DFT results

Compound & Symmetry & System & Functional & Remark & Result & experimental value \\
\hline
HfWCN & P3m1 & - & DFT-r2SCAN & - & unit cell dimension a 2.987 angstrom; lattice parameter c 5.784 angstrom & - \\
MgO & Fm-3m & (001) surface, 12.7 Å film & DFT (LDA) & - & electron affinity (EA) 1.70 eV & MgO (Fm-3m): electron affinity 1 eV \\
strontium digallide & P6/mmm & - & DFT-r2SCAN & - & density of states within about 0.4 eV of the Fermi energy 0.377 states/eV per atom & - \\
cobalt metastannate & R3̄ & - & r²SCAN+rVV10 & - & largest single-site spin moment (m_max) 2.568 μB & - \\
Bi₂InSbTe₆ & Cm & 2D sheet, 2-layer & PBE+D3(BJ) & doubtful & electron effective mass m* 0.36 m₀ & - \\
Sc2Ti2O7 & C2/m & - & DFT-PBEsol & - & ω_max(Γ) of the simulation cell 870.8 1/cm & - \\
Hf₂Ti₂AuZn & Cm & - & WC & - & density of states within about 0.4 eV of the Fermi energy 0.716 states/eV per atom & - \\
CoAgSb2 & P-3m1 & - & DFT (LDA) & - & frequency of the lowest Γ-point optical mode (negative values denote imaginary frequencies) 94.16 1/cm & - \\
Ge6Si & C2/m & - & DFT-PBE & - & smallest separation between two non-hydrogen atoms 2.428 angstrom & - \\
lanthanum copper oxyselenide & P4/nmm & - & MACE-MPA-0 (machine-learned potential) & - & volume 18.4 Å3/atom & volume 18.19 Å³/atom (diffraction) \\
InBNP & P3m1 & (112̄0)-oriented surface, 10.1 Å thick film & DFT-r2SCAN & - & surface energy σ 0.74 J/m2 & - \\
Chevrel-phase Mo₆TlSe₈ & - & S-on-Se substitution (3-fold site), 1 in every 16 substituted & GFN1-xTB (tight binding) & - & density of states within about 0.4 eV of the Fermi energy 0.844 states/eV per atom & - \\
Al2BAs3 & P3m1 & neutral Al vacancy (site 2 of 2), 24-atom cell, from the pure elements & DFT-PBE & doubtful: it includes the strain energy of another functional's geometry & defect formation enthalpy ΔH_f 2.47 eV & - \\
Al₄N₃P & P3m1 & neutral interstitial Li, 32-atom supercell, referenced to the pure elements & DFT-PBE & doubtful: it includes the strain energy of another functional's geometry & defect formation enthalpy ΔH_f 1.36 eV & - \\
ScGaN₂ & P3m1 & (112̄0)-oriented surface, 8.5 Å thick film & DFT-PBE & - & mean nearest-neighbour distance 1.962 angstrom; film thickness t from the outermost nuclear positions 6.964 angstrom; separation of the closest pair of atoms 1.872 angstrom & - \\
nickeline (nickel arsenide) & P6₃/mmc & (112̄0)-oriented surface, 5.5 Å thick film & DFT-r2SCAN & - & WF 4.95 eV & - \\
TiMoN2 & P-3m1 & (10-10) surface, 7.4 Å film & DFT-PBEsol & - & WF 4.31 eV & - \\
NbWSe₄ & Cm & - & r²SCAN+SOC & - & density of states within about 0.2 eV of the Fermi energy 0.456 states/eV per atom & - \\
dicobalt silicide & Pnma & neutral vacancy on the Co sublattice (site 1 of 2), periodic cell with 24 atoms & DFT-PBE & - & mean radial displacement of the defect's first coordination shell (positive outward) -0.034 angstrom; maximum host-atom displacement Δr_max 0.150 angstrom & - \\
calcium magnesium silicide & P6̄m2 & - & DFT-PBEsol & - & calculated band gap 0.00 eV & CaMgSi (Pnma): band gap 0.26 eV (photoemission) \\
lutetium oxide & P3̄m1 & (0001)-oriented surface, 5.6 Å thick film & DFT-PBEsol & doubtful & surface energy σ 0.93 J/m2 & - \\
nickel & - & (1 1 1)-oriented surface, 6.0 Å thick film & AM05 & - & WF 4.88 eV & work function 5.35 eV (fcc, (111) face) \\
GaVC₂ & P3m1 & (112̄0)-oriented surface, 8.4 Å thick film & DFT-PBEsol & - & mean nearest-neighbour distance 1.884 angstrom; film thickness t from the outermost nuclear positions 7.429 angstrom; separation of the closest pair of atoms 1.400 angstrom & - \\
CdZnIn₄O₈ & F4̄3m & neutral Zn-on-In antisite, 28-atom supercell, referenced to the pure elements & DFT-PBE & - & defect formation enthalpy ΔH_f 2.24 eV & - \\